r²SCAN gives CsRb2AgF4 (Imm2) an average distance from Rb to its 6 nearest neighbors of 2.904 Å.

GGA-PBEsol predicts that 8H-SiC (at 2 GPa) (remark: without LO-TO splitting) has a maximum zone-center phonon frequency (no LO-TO splitting) of 952 cm^-1. In experiments on SiC (3-layer polytype, F-43m) at ambient pressure, the highest zone-centre phonon is 795 cm⁻¹ (Raman).

r²SCAN predicts that GaAl5N5Sb (R3, No. 146) has a c13 of 75.09 GPa, a c33 of 276.1 GPa, a c44 of 68.81 GPa, a ν (Hill average) of 0.269, a longitudinal sound velocity v_l (polycrystalline) of 7.714 km s⁻¹ and a polycrystalline transverse sound velocity of 4.334 km s⁻¹.

r²SCAN predicts that HfNi2Si2 (I4/mmm) has an intrinsic resistivity at 300 K of 12.1 μΩ-cm.

DD-r2SCANH gives α-AlF3 (R-3c) a computed bandgap of 14.75 eV. In the lab, it shows a band gap of 11.0 eV (approximate value).

HSE06 predicts that PtPd2Mg (P4/mmm, No. 123) (remark: doubtful: it includes the strain energy of another functional's geometry) has a formation energy of -0.62 eV/atom.

r²SCAN gives Zn2SnSe4 (I-42m, No. 121) a hole effective mass (harmonic mean over directions) of 0.385 m₀.

r²SCAN gives CsH2SI (Pmma, No. 51) a mean clamped-ion dielectric constant of 2.580 and a long-wavelength index of refraction (isotropic average) of 1.606.

HSE06 gives Ni2PtAg3Bi6 (R-3, No. 148) (-0.5% biaxial strain in the (0001) plane) a cell volume per atom of 23.1 Å³/atom.

HSE06 predicts that In3Al3P2As4 (P3m1, No. 156) (remark: without LO-TO splitting) has a maximum zone-center phonon frequency (no LO-TO splitting) of 440 cm^-1.

HSE12s gives MoRu3Al2 (P4/mmm, No. 123) (remark: without LO-TO splitting) a maximum zone-center phonon frequency (no LO-TO splitting) of 400 cm^-1.

optPBE-vdW gives ScMnNiRh (Pmmm, No. 47) an electronic DOS in a window of about ±0.4 eV centered on the Fermi energy of 0.510 states/eV per atom, a spin polarization around the Fermi energy of -24.93 %, a maximum local spin moment of 3.650 Bohr magnetons and an enthalpy of mixing ΔH_mix from the P4/mmm end members ScMnRh2 and ScMnNi2 of -10.71 meV/atom.

HSE06 gives NaAgPtF6 (P312, No. 149) (remark: doubtful: two programs disagree under PBEsol) a computed minimum direct band gap of 4.268 eV.

LDA predicts that ZrRu2N3 (P4/mmm) has a total magnetic moment per atom of 0.03 μ_B/atom.

mBEEF gives TaVMoRu (P4mm, No. 99) a cell volume per atom of 14.8 Å³/atom.

HISS predicts that MgLa2Al7 (P-4m2, No. 115) has an electronic DOS in a window of about ±0.2 eV centered on the Fermi energy of 0.446 states/eV per atom.

GGA-PBEsol gives SrPbFeBiO6 (F-43m, No. 216) (remark: not the ground state) a lowest q = 0 optical phonon frequency ν_opt (minus sign if imaginary) of -169.6 cm^-1.

GGA-PBEsol gives LaAgPt2Al2 (Cccm, No. 66) a Hill-averaged shear modulus G_H of 59.03 GPa, an aggregate Young's modulus Y (VRH) of 154.5 GPa, a highest Γ-point phonon frequency of the simulation cell of 364.7 cm^-1, a ν (Hill average) of 0.308, a longitudinal sound velocity v_l (polycrystalline) of 4.531 km s⁻¹ and a polycrystalline transverse sound velocity of 2.385 km s⁻¹.

GGA-PBEsol predicts that TiHfSb (I4mm) has a c13 of 77.30 GPa, a c33 of 224.0 GPa, a c44 of 76.80 GPa, a ħω_p (directional average) of 3.154 eV, an ω_p (basal plane) of 2.721 eV and a free-carrier plasma energy in the c direction of 3.876 eV.

LDA gives AlSnTe3 (P-31m, No. 162) (remark: without LO-TO splitting) a maximum zone-center phonon frequency (no LO-TO splitting) of 281 cm^-1.

GGA-PBEsol predicts that MoO2 (P4_2/mnm, No. 136) (on the lattice of VO2) (remark: without LO-TO splitting) has a maximum zone-center phonon frequency (no LO-TO splitting) of 909 cm^-1. Experimentally, MoO2 (monoclinic, P21/c) has a highest zone-centre phonon of 740 cm⁻¹ (film, Raman spectroscopy).

GGA-PBEsol predicts that V6WSi (Pm-3) has a lowest q = 0 optical phonon frequency ν_opt (minus sign if imaginary) of 141.1 cm^-1, an e-ph coupling constant of 0.300 and a mean free path of electrons at 300 K of 3.385 nm.

GGA-PBEsol predicts that CsVOBrCl3 (P1, No. 1) (remark: doubtful) has a hole effective mass (harmonic mean over directions) of 2.702 m₀.

HISS gives LaYBi2O4Se2 (Amm2) (remark: doubtful: it includes the strain energy of another functional's geometry) an enthalpy of mixing ΔH_mix from the I4mm end members LaBiO2Se and YBiO2Se of 3.199 meV/atom.